LuO₆Sc₂Sn₃ in C2/m, #12
functional: SevenNet-l3i5 (machine-learned potential)
volume: 15.6 Å³/atom

AgCu₂Te₄V in P4̄2m, #111
functional: AM05
remark: doubtful: the cell and its end members may not have kept one structure
energy of mixing from Cu3VTe4 and Ag3VTe4 in the P-43m structure: -4.529 meV/atom

Cu₂In in Fd3̄m, #227
functional: r²SCAN+rVV10
volume: 14.4 Å³/atom

Al₃GaInN₅ in R3m, #160
functional: r²SCAN+rVV10
hole mass (harmonic mean over directions): 0.705 m_e

C₂CuNa in P4/mmm, #123, (110) biaxial strain, ε = +1%
functional: PET-OMAD-S (machine-learned potential)
volume: 17.2 Å³/atom

InPd₂Pt in P4/mmm, #123
functional: DFT-PBEsol
lowest optical phonon at the zone centre (negative if imaginary): 111.7 cm⁻¹
resistivity from phonons at 300 K (in the basal plane): 14.75 μΩ cm
resistivity from phonons at 300 K (along c): 11.62 μΩ cm
electron-phonon coupling constant λ: 0.280
electrons' mean free path at 300 K: 9.143 nm

AlBa₂O₆Ru in Fm3̄m, #225
functional: v2-sregTM
remark: not the ground state
computed band gap: 0.24 eV

MoPt₄V in Pmmm, #47, in the NbMoPt₄ lattice
functional: HISS
computed band gap: 0.00 eV

lautite (AsCuS)
functional: DFT-r2SCAN
remark: without LO-TO splitting
highest zone-center phonon: 371 cm-1

GaN₆Sc₅ in P2/m, #10
functional: DFT-r2SCAN
volume: 11.1 Å³/atom

AsNa₂O₈PSr₂ in Amm2, #38
functional: DFT-r2SCAN
density: 3.706 g/cm³
mean distance to the nearest neighbour: 1.849 Å
lattice constant a: 7.370 Å
lattice constant b: 5.923 Å
lattice constant c: 9.343 Å
mean distance from the Na site to its first shell of neighbours: 2.428 Å

MoSe₄Zr in Pmmn, #59, in the ZrMoS₄ lattice
functional: r²SCAN+rVV10
computed band gap: 0.00 eV

SrAl2O4 in C2, +0.75% biaxial strain in the (010) plane
functional: rigid-ion Morse (force field)
volume: 13.4 Å³/atom
lab value: unstrained SrAl2O4 (P21): volume = 13.71 Å³/atom (diffraction)

Cd₄S₃Se in Amm2, #38
functional: DSH+SOC
computed band gap: 2.49 eV

InNi₃Se₂Sn in R3̄m, #166
functional: DFT-PBEsol
remark: without LO-TO splitting
highest zone-center phonon: 330 cm-1

chalcopyrite BCuSe₂
functional: DFT-r2SCAN
remark: without LO-TO splitting
highest zone-center phonon: 579 cm-1

Mo3As in Pm-3n, on the lattice of Nb3As
functional: DFT-HSE06
remark: doubtful
density of states within about 0.2 eV of the Fermi level: 0.525 states/eV per atom

Na2Hf2O5 in C2/m, +1.5% uniaxial strain along [100], other dimensions held
functional: DFT-PBEsol
lowest optical phonon at the zone centre (negative if imaginary): 45.40 cm⁻¹
mean electronic relative permittivity: 3.063
long-wavelength refractive index (mean over directions): 1.750

FeCu4S4 in I-42m, +1% uniaxial strain along [001]
functional: DFT-r2SCAN
lowest optical phonon at the zone centre (negative if imaginary): 84.54 cm⁻¹

CsAgH2I4 in I422
functional: DFT-PBEsol
remark: doubtful
mean electronic relative permittivity: 5.369
long-wavelength refractive index (mean over directions): 2.317

BaO₆Pd₂Ra₃ in C2, #5
functional: PET-MAD-S 1.6 (machine-learned potential)
volume: 18.4 Å³/atom

chalcopyrite lithium gallium diselenide
functional: MACE-MPA-0+D3(BJ) (machine-learned potential)
shear modulus (Hill average): 19.03 GPa
Young's modulus (Hill average): 49.49 GPa
elastic constant C11: 56.41 GPa
elastic constant C12: 28.08 GPa
elastic constant C13: 36.61 GPa
elastic constant C33: 57.94 GPa

HfS₆TiZr in P3m1, #156
functional: rVV10
remark: without LO-TO splitting
highest zone-center phonon: 346 cm-1

Al₅W in R32, #155
functional: DFT-r2SCAN
formation energy: -0.17 eV/atom